First-principles data

[GFN1-xTB (tight binding)] tungsten sulfide selenide in P-6m2, substitutional Mo on the W site (next to 6 Se), 1/12 substitution: calculated widest gap near the Fermi level = 0.801 eV, calculated gap between filled and empty levels = 0.801 eV [measured: WSeS (P3m1): optical gap 1.89 eV (film, 1 layer, 4 K, reflectance contrast and photoluminescence)]
[PBE] Na6ZnSe4 in P63mc, substitutional Cl on the Se site (7-fold site), 1/16 substitution: calculated widest gap near the Fermi level = 1.573 eV, calculated gap between filled and empty levels = 0.000 eV [measured: undoped Na6ZnSe4 (P63mc): band gap 3.0 eV (powder, diffuse reflectance)]
[PBE0@PBE] wurtzite gallium(III) arsenide, ε_biaxial = -1.2%, strain plane (0001): calculated widest gap near the Fermi level = 1.817 eV, calculated gap between filled and empty levels = 1.817 eV [measured: GaAs (phase not stated): band gap 1.42 eV (approximate, undoped)]
[r²SCAN] Li5AgCl6 in P-3m1: calculated widest gap near the Fermi level = 3.957 eV, calculated gap between filled and empty levels = 3.957 eV
[HSE06+D3(BJ)] W4S7Se in P3m1, neutral S interstitial, supercell size: 48 atoms: calculated widest gap near the Fermi level = 1.039 eV, calculated gap between filled and empty levels = 1.039 eV
[PBE0] Ba4Ti2PtO10 in Cmce: calculated widest gap near the Fermi level = 4.479 eV, calculated gap between filled and empty levels = 4.479 eV
[LDA] 3R-molybdenum(IV) selenide, substitutional As on the Se site (site 2 of 2), 1/24 substitution: calculated widest gap near the Fermi level = 0.686 eV, calculated gap between filled and empty levels = 0.000 eV [measured: MoSe2 (3-layer polytype, R3m): optical gap 1.51 eV (nanostructure, 2 layers, photoluminescence)]
[HSE06@PBE] HP3-silicon(IV) sulfide, neutral Si vacancy, supercell size: 24 atoms: calculated widest gap near the Fermi level = 3.105 eV, calculated gap between filled and empty levels = 3.105 eV